Computed values

Q: What does GGA-PBEsol give for Pt4SrSb6 (C2/c)?
A: The volume is 24.1 Å³ per atom.

Task: estimate the CAM-B3LYP result for Al3InSb3As (P3m1).
Answer: volume 28.8 Å³ per atom

Q: What does SevenNet-0 (machine-learned potential) give for Mo2La2C3 (C2/m) ((100)-plane biaxial strain: +1.5%)?
A: The volume is 16.7 Å³ per atom.

Task: estimate the vdW-DF3-opt1 result for BiScCa2O6 (Fm-3m).
Answer: volume 13.6 Å³ per atom

Q: What does rev-vdW-DF2 give for ordered Sc2Se1.5Te1.5 (R-3m)?
A: The volume is 26.6 Å³ per atom.

Task: estimate the r²SCAN result for GaZnF5 (Immm) (-1.5% [100] uniaxial strain).
Answer: volume 12.4 Å³ per atom

Task: estimate the CHGNet 0.3.0 (machine-learned potential) result for Pb2CrWO6 (Fm-3m).
Answer: volume 13.0 Å³ per atom

Q: What does rev-vdW-DF2 give for P (I4/mmm)?
A: The volume is 15.5 Å³ per atom.
Experimentally, P (Cmce) has a volume of 19.03 Å³/atom (293 K, diffraction).